Within SevenNet-0 (machine-learned potential), Fe₄Co₅Pd (space group Cmmm, no. 65) (remark: doubtful: it relaxed to a cell whose proportions differ from the given one's by over 8%; without LO-TO splitting) is found to have an ω_max(Γ) of 290 cm⁻¹.

In₂SbBr (space group Cm, no. 8) was studied in PBE+D3(BJ), where its ρ_calc equals 5.443 g/cm3, its mean nearest-neighbour (NN) spacing equals 2.847 angstrom, its length of lattice vector a equals 16.28 angstrom, its cell parameter along the b axis equals 4.622 angstrom, its length of lattice vector c equals 10.73 angstrom and its ∠(a, c) of the conventional cell equals 102.0 °.

B₅N₃Sb₂ (space group R3m, no. 160) was studied in PBEsol, where its average DOS within approximately ±0.2 eV of the Fermi level equals 0.173 states/eV per atom.

Within PBE, Zn3S2Se (space group P3m1) (+3% biaxial strain in the (0001) plane) is found to have a cell volume per atom of 22.2 A^3/atom.

Within SCAN, cubic perovskite PbVO₃ (remark: doubtful) is found to have a spin polarization around the Fermi energy of 99.84 % and a largest local spin magnetic moment μ_spin of 1.056 μB.

As measured, NaMgF3 (perovskite, Pnma) has a shear modulus of 46.7 GPa (298 K, Voigt-Reuss-Hill average). Within PBEsol, NaMgF3 (space group Pm-3m) is found to have a polycrystalline shear modulus in the Voigt-Reuss-Hill approximation of 44.48 GPa, a Young's modulus (Voigt–Reuss–Hill average) of 111.2 GPa, an energy per atom referenced to the Pnma structure of 43.55 meV/atom, a Hill-averaged Poisson ratio of 0.249 and a polycrystalline longitudinal elastic wave velocity vl of 6.774 km/s.

NbW₂ (space group Fmmm, no. 69) was studied in rev-vdW-DF2, where its cell volume per atom equals 16.5 A^3/atom.

Within PBE, Ba₂ZrTiO₆ (space group Fm3̄m, no. 225) (at 2.5 GPa) is found to have a lowest Γ-point phonon frequency excluding acoustic modes (imaginary reported as negative) of 114.2 cm⁻¹, a relative permittivity εr (electronic contribution, averaged over directions) of 5.623, a long-wavelength refractive index n∞ averaged over polarisation directions of 2.371 and an optical birefringence (extraordinary minus ordinary) of 0.000.

Within SCAN, a two-dimensional (2D) nanosheet of Ge₂PBr (uniaxial strain of +1.2% parallel to the shortest primitive vector) is found to have an electron affinity χ of 4.53 eV.

RuGe (space group F4̄3m, no. 216) was studied in PBEsol, where its cell volume per atom equals 19.9 A^3/atom.

Within HSE06@PBE, CaPbHf2O6 (space group P4/mmm) is found to have a calculated Eg^dir of 4.485 eV.

TaSi₄Ge₅ (space group Cm, no. 8) was studied in PBE, where its formation energy per atom equals 0.30 eV/atom.

Within PBE, CaMnBi₂ (space group P4/nmm, no. 129) (ε_biax = -3% in the (110) plane) is found to have a magnetization M of 0.00 μ_B/atom.

Within PBEsol, Sc5GaN6 (space group P4/mmm) (-1% biaxial strain in the (001) plane) is found to have a cell volume per atom of 10.8 A^3/atom.

Zn₄S₃Se (space group Pm, no. 6) was studied in r2SCAN, where its cell volume per atom equals 20.3 A^3/atom.

When SnO2 (cassiterite, P42/mnm) is measured, the density is 7 g/cm³ (synthetic). Within PBE, anatase-type SnO2 (space group I41/amd) is found to have a ρ_calc of 5.863 g/cm3, a mean nearest-neighbour (NN) spacing of 2.087 angstrom, a length of lattice vector a of 4.056 angstrom, a length of lattice vector c of 10.38 angstrom and a mean bond length between the Sn site and its 6 nearest neighbours of 2.092 angstrom.

Within PBEsol, CdFeSeTe (space group R3m) (remark: not the ground state) is found to have a formation energy per atom of -0.02 eV/atom.

InBAsSb (space group R3m, no. 160) was studied in LDA, where its average DOS within approximately ±0.2 eV of the Fermi level equals 0.364 states/eV per atom and its ⟨vF⟩ equals 8.477 10⁵ m/s.

Within rev-vdW-DF2, Sn2TeSe (space group Pmc21) is found to have a formation energy per atom of -0.36 eV/atom.

As measured, PbSe (Fm-3m) has a volume of 28.67 Å³/atom (298 K, diffraction). PbSe (lead selenide) (space group I4/mmm, no. 139) was studied in GFN1-xTB (tight binding), where its cell volume per atom equals 26.0 A^3/atom.

Within LDA, a two-dimensional (2D) nanosheet of VTe₂ (vanadium ditelluride) (+1% in-plane biaxial strain) (remark: doubtful) is found to have a magnetization M of 0.07 μ_B/atom.

When unstrained Cr2O3 (R-3c) is measured, the ordered moment is 2.8 μB (for Cr, 4.2 K). Cr₂O₃ (chromia) (space group R3̄c, no. 167) (ε_biax = -2% in the (101̄0) plane) was studied in PBEsol, where its largest local spin magnetic moment μ_spin equals 2.495 μB, its energy relative to the unstrained structure equals 7.813 meV/atom and its mean in-plane stress σ∥ (positive = tensile) equals -6.445 GPa.

Ni₈GeSi₃ (space group Pm, no. 6) (under uniaxial strain of -3.6% in the [001] direction) was studied in PBE (remark: doubtful), where its energy relative to the unstrained structure equals 9.432 meV/atom.

Within PBE, CdZnTe₂ (space group P3m1, no. 156) (under uniaxial strain of +1.5% in the [112̄0] direction) is found to have a cell volume per atom of 33.0 A^3/atom.